Calculated properties

formula & symmetry & case & functional & electronic permittivity by independent particles & lab value \\
\hline
AlSn2PO6 & P-31c & gap: HSE06, wavelength: 589, thickness: 500 & r²SCAN+rVV10 with independent particles and HSE06's gap & 4.32 & - \\
WRb₂NF₅ & I4mm, No. 107 & gap: HSE06, wavelength: 589, thickness: 500 & r²SCAN with independent particles and HSE06's gap & 2.43 & - \\
ordered Sr₁.₅Ca₁.₅P₂ & P3m1, No. 156 & gap: HSE06, wavelength: 589, thickness: 500 & r²SCAN with independent particles and HSE06's gap & 6.07 & - \\
MnLiF₄ & P1, No. 1 & gap: HSE06, wavelength: 589, thickness: 500 & r²SCAN+U with independent particles and HSE06's gap & 1.80 & - \\
EuSO₄ & I4₁/a, No. 88 & gap: HSE06, wavelength: 589, thickness: 500 & r²SCAN+rVV10 with independent particles and HSE06's gap & 3.05 & - \\
GaAlTe2 & Cm & gap: HSE06, wavelength: 589, thickness: 500 & r²SCAN+rVV10 with independent particles and HSE06's gap & 8.06 & - \\
Ba2Ni3F12 & P-1 & gap: HSE06, wavelength: 589, thickness: 500 & r²SCAN+U with independent particles and HSE06's gap & 2.79 & - \\
Ti₂SiO₅ & I4₁/amd, No. 141 & gap: HSE06, wavelength: 589, thickness: 500 & r²SCAN with independent particles and HSE06's gap & 4.88 & - \\
LuSBr & Pmmn, No. 59 & gap: HSE06, wavelength: 589, thickness: 500 & r²SCAN+D4 with independent particles and HSE06's gap & 4.46 & - \\
VO₂ & P6̄2c, No. 190 & gap: HSE06, wavelength: 589, thickness: 500 & r²SCAN+U with independent particles and HSE06's gap & 3.73 & VO2 (P21/c): electronic permittivity 12 (295 K, infrared micro-transmission) \\
LiMnVO4 & Cmcm & gap: own, wavelength: 589, thickness: 500 & r²SCAN+U with independent particles and r²SCAN+U's gap & 4.91 & - \\
Ba2ScVO6 & Fm-3m & gap: HSE06, wavelength: 589, thickness: 500 & r²SCAN+rVV10 with independent particles and HSE06's gap & 5.53 & - \\